Computed values

According to r2SCAN+rVV10, the mercury indium selenide HgIn4Se3 (Pmn2_1) has a density of 5.78 g/cm³, an energy above competing phases of 124 meV/atom, a cohesive energy of 2.80 eV/atom and a states at Fermi level of 0.01 per eV per atom.

At the r2SCAN+rVV10 level, the calcium aluminum oxide Ca3Al2O6 (R-3) shows a formation energy of -3.3 eV per atom. As measured, Ca3Al2O6 (amorphous) has a formation enthalpy of -848 kcal/mol (298 K, glass).

At the r2SCAN+U level, wolframite-type ZnMoO4 shows a volume of 11 Å³ per atom. In experiments on ZnMoO4 (P-1), the volume is 14.27 Å³/atom (diffraction).

At the r2SCAN+D3 level, the (100) face of strontium gallium oxide Sr3Ga4O9 (P-1) shows a semilocal ionisation energy of 5.52 eV and a semilocal electron affinity of 1.96 eV.

According to r2SCAN, the Ti-Mo-Co compound Ti4MoCo (P3m1) has a largest atomic moment of 1.19 μB, a magnetisation of 0.26 T and a size of the spin polarisation at Fermi level of 35 %.

At the r2SCAN level, NaCl-type BaO shows a computed least direct gap of 2.38 eV. Experiment gives BaO (Fm-3m) a smallest direct gap of 3.98 eV (NaCl type, single crystal, 2 K, direct gap at X point).

According to r2SCAN, a dilute Al solute in Ti5VC4 (C2/m) has a heat of solution of Al on C's site of 2.18 eV, a heat of solution of Al on C's site at saturation of 3.29 eV and a change of volume by one atom of Al on C's site of 8.7 Å³.

According to r2SCAN+rVV10, Na2ReBr6 (R-3) has a bulk modulus of 15 GPa.

According to r2SCAN, PrThRh2 (Amm2) has a shear modulus of 22 GPa and a Young's modulus of 62 GPa.

According to a learned potential, on slabs that it relaxed and DFT didn't, the Nd-Co-Sn compound NdCo4Sn6 (I-42m) (face: (0 0 1)) has a mean surface energy of the equilibrium shape, from slabs that a learned potential relaxed and DFT didn't of 1.33 J/m², a share of the equilibrium shape on its main form of face, from slabs that a learned potential relaxed and DFT didn't of 18 %, a flatness of the equilibrium shape, from slabs that a learned potential relaxed and DFT didn't of 1, an elongation of the equilibrium shape, from slabs that a learned potential relaxed and DFT didn't of 1, a sphericity of the equilibrium shape, from slabs that a learned potential relaxed and DFT didn't of 0.98 and a share of the equilibrium shape on {001}, from slabs that a learned potential relaxed and DFT didn't of 11 %.

At the PBEsol level, the (021) face of La-Ni-Zn compound La3Ni3Zn (Cmcm) (spin polarisation off) shows a surface energy of 1.0 J/m².

At the r2SCAN level, the Zr-Mo-In compound Zr2MoIn (Fm-3m) shows a surface energy of the lowest termination of the easiest face of 1.27 J/m² and a work function of the lowest termination of the easiest face of 4.37 eV.

According to HSE06, CsSmSiS4 (P2_12_12_1) (remark: 4f levels left out) has a computed least direct gap of 3.91 eV and a computed band gap with spin-orbit coupling of 3.88 eV.

According to r2SCAN, the (22-3) surface of Mg8Ga16Si8As31P (Cm) has a surface energy of 0.7 J/m².

According to r2SCAN+rVV10, the erbium cobalt germanide Er2CoGe6 (Cmce) (remark: 4f moments left out) has a magnetic moment of 0.0 μB per atom.

According to HSE06, the hafnium tin oxide HfSnO4 (I4_1/a) has a computed least direct gap of 4.93 eV.

According to derived from HSE06, and from the study of doping limits (r2SCAN+rVV10, against HSE06's band edges), Sr2As2S5 (Pca2_1) has a span between the two doping limits of 1.69 eV.

According to r2SCAN, a neutral vacant Ga site in titanium vanadium gallium carbide TiVGaC (P6_3mc) (in the gallium-rich limit) has a formation energy of 2.7 eV.

At the r2SCAN level, the (310) face of Sr-Ag-Al compound Sr2Ag2Al (Immm) shows a surface energy of 0.7 J/m².

According to r2SCAN, the (11-26) face of hafnium nickel silicide HfNi6Si4 (R-3m) has a work function of 4.6 eV.

According to r2SCAN+rVV10, CaBi3O6 (C2/c) has a volume of 16 Å³ per atom.

According to r2SCAN, the calcium scandium oxide CaSc4O6 (Cmcm) has a density of 4.11 g/cm³, an energy above competing phases of 50 meV/atom, a cohesive energy of 6.67 eV/atom and a states at Fermi level of 0.32 per eV per atom.

According to r2SCAN, ScWTc2 (Fm-3m) has a bulk modulus of 231 GPa.

According to r2SCAN, the titanium nitride Ti2N (Cmcm) has a density of 4.79 g/cm³, an energy above competing phases of 159 meV/atom, a cohesive energy of 6.02 eV/atom and a states at Fermi level of 0.39 per eV per atom. In the lab, Ti2N (P42/mnm) shows a density of 4.913 g/cm³ (X-ray density).